Simulation summary

LiMoO2 (space group P-1) was studied in r2SCAN, where its volume equals 9 Å³ per atom.
Within r2SCAN, iridium monophosphide (space group Pnma, No. 62) is found to have a volume of 14 Å³ per atom.
Within r2SCAN+rVV10, Zn2BaSb2 (space group I4/mmm, No. 139) is found to have a volume of 27 Å³ per atom.
Rb4CdP2 (space group R-3m) was studied in r2SCAN+rVV10, where its volume equals 40 Å³ per atom.
Within r2SCAN, AuKF2 (space group R-3m, No. 166) is found to have a volume of 22 Å³ per atom.
Within r2SCAN, PtK3H6 (space group I4/mmm, No. 139) is found to have a volume of 16 Å³ per atom.
MoCrLi2O4 (space group Imma, No. 74) was studied in r2SCAN+U, where its volume equals 10 Å³ per atom.
Within r2SCAN+rVV10, AuLi3Te2 (space group R-3c, No. 167) is found to have a volume of 24 Å³ per atom.
CrB-type GaLa was studied in r2SCAN+rVV10, where its volume equals 28 Å³ per atom.
BeRu2O (space group P3m1, No. 156) (no spin) was studied in r2SCAN, where its volume equals 10 Å³ per atom.
RhCuRb2Br6 (space group Fm-3m, No. 225) was studied in r2SCAN+rVV10, where its volume equals 27 Å³ per atom.
Within r2SCAN, ZrTaCAs (space group P-3m1) is found to have a volume of 15 Å³ per atom.
Within r2SCAN, Y2ScSi2 (space group P4/mbm) is found to have a volume of 22 Å³ per atom.
Within r2SCAN, AgPrAs2 (space group Pnma, No. 62) is found to have a volume of 22 Å³ per atom. In experiments on it, the volume is 21.57 Å³/atom (diffraction).
lithium hydrogen sulfide (space group Ama2, No. 40) was studied in r2SCAN, where its volume equals 16 Å³ per atom. Measurements on LiSH (Ama2) find a volume of 15.90 Å³/atom (diffraction).
Within r2SCAN+rVV10, BiTlRb2F6 (space group R3, No. 146) is found to have a volume of 21 Å³ per atom.
Within r2SCAN+rVV10, AlN3Cl2 (space group C2/m, No. 12) is found to have a volume of 18 Å³ per atom.
Within r2SCAN, KB5C (space group Pm, No. 6) is found to have a volume of 10 Å³ per atom.
TaNbTe4 (space group P2/m) was studied in r2SCAN+rVV10, where its volume equals 27 Å³ per atom.
Within r2SCAN+U, MnNi2LiO4 (space group I4/mmm, No. 139) is found to have a volume of 9 Å³ per atom.
Within r2SCAN, LaZr2Os5Ir (space group I4mm) is found to have a volume of 18 Å³ per atom.
palladium bromide (space group C2/m, No. 12) was studied in r2SCAN+rVV10, where its volume equals 27 Å³ per atom. In the lab, PdBr2 (C2/c) shows a volume of 27.39 Å³/atom (diffraction).
Zn(NH3)CN2 (space group P21/c) was studied in r2SCAN+rVV10, where its volume equals 10 Å³ per atom.
Within r2SCAN+rVV10, CaSbO2I (space group I4mm, No. 107) is found to have a volume of 20 Å³ per atom.
Within r2SCAN, cesium hexafluorozirconate (space group P-3m1, No. 164) is found to have a volume of 20 Å³ per atom. Experimentally, it has a volume of 19.81 Å³/atom (diffraction).
Cd2CaLi (space group Fm-3m, No. 225) was studied in PBEsol, where its volume equals 23 Å³ per atom.
Within r2SCAN, NiSi2AsP2 (space group Imm2, No. 44) is found to have a volume of 18 Å³ per atom.
Within r2SCAN+rVV10, MgTeO4 (space group Cmmm) is found to have a volume of 11 Å³ per atom.
Cd3Po2Se (space group Imm2) was studied in r2SCAN, where its volume equals 35 Å³ per atom.
filled skutterudite Pt4SrGe12 was studied in r2SCAN, where its volume equals 19 Å³ per atom.
Within r2SCAN, Sn2SCl2 (space group Fdd2, No. 43) is found to have a volume of 29 Å³ per atom.
V2Ta Laves phase (space group Fd-3m, No. 227) was studied in r2SCAN, where its volume equals 15 Å³ per atom. In the lab, it shows a volume of 15.29 Å³/atom (diffraction).